At the LDA level, PbSrHf2O6 (Fm-3m) shows a lowest ω_opt(Γ) (< 0 if imaginary) of -182.1 cm^-1, a mean clamped-ion dielectric constant of 5.575, a zero-frequency electronic refractive index (directional average) of 2.361 and a birefringence (ne − no) of 0.000.
According to LDA, Fe3IrPtNi (P4mm) (remark: not the ground state) has a magnetic moment of 1.7 μ_B/atom.
At the HSEsol level, Ba2InPO6 (P4/mmm) (on the lattice of Ba2InVO6) shows a theoretical electronic band gap of 1.4 eV.
According to r²SCAN+D3(BJ), In4N3P (Pmm2) has a theoretical electronic band gap of 0.0 eV.
According to r²SCAN+D4, In2GaPAs2 (Cm) has a cell volume per atom of 25 Å3/atom.
At the PBEsol level, CsTe2Se6 (R-3m) shows an E_form of -0.1 eV per atom.
According to PBEsol, CuPt-ordered InSb0.5As0.5 (R3m) has a cell volume per atom of 32 Å3/atom.
According to GFN1-xTB (tight binding), NbW3Se8 (Imm2) (-2% biaxial strain in the (010) plane) has an electronic DOS in a window of about ±0.4 eV centered on the Fermi energy of 0.318 states/eV per atom, an E(ε) − E(0) of 8.453 meV atom⁻¹ and an average in-plane stress (σxx + σyy)/2 (tensile > 0) of -3.696 GPa.
Experiment gives CuInSe2 (I-42d) a volume of 24.30 Å³/atom (293 K, diffraction). According to r2SCAN, chalcopyrite CuInSe2 (I-42d) has a cell volume per atom of 25 Å3/atom.
According to PBE, tungsten telluride (WTe2) (Pa-3) has a cell volume per atom of 25 Å3/atom.
In the lab, InN (P63mc) shows a Debye temperature of 660 K (298 K). At the PET-OMAD-S (machine-learned potential) level, rock-salt InN (Fm-3m) shows a longitudinal acoustic velocity (polycrystalline average) of 5.989 km s⁻¹, a transverse elastic wave velocity in the polycrystal of 3.420 km s⁻¹ and a Debye temperature (elastic) of 486.5 K.
According to r²SCAN0, ScSnGeSbSe5 (P3m1) (-1% biaxial strain in the (0001) plane) (remark: doubtful: it includes the strain energy of another functional's geometry) has an E(ε) − E(0) of -3.629 meV atom⁻¹.
At the PBE+U level, Li3CuV4O12 (C2) shows an E_form of -2.3 eV per atom.
At the HSEsol level, Pb2CoHgO4 (P4/mmm) shows a max. atomic spin moment ms of 0.217 μ_B.
Experimentally, unstrained SnS (orthorhombic, Pnma) has a hole mass of 0.95 m_e (density-of-states). According to revPBE, orthorhombic tin(II) sulfide (Pnma) (-0.5% uniaxial strain along [001]) has an orientationally averaged effective hole mass (harmonic average) of 0.277 m0.
At the PBEsol level, Ga3PAs2 (I-4m2) (remark: doubtful) shows a mean clamped-ion dielectric constant of 13.19 and a zero-frequency electronic refractive index (directional average) of 3.631.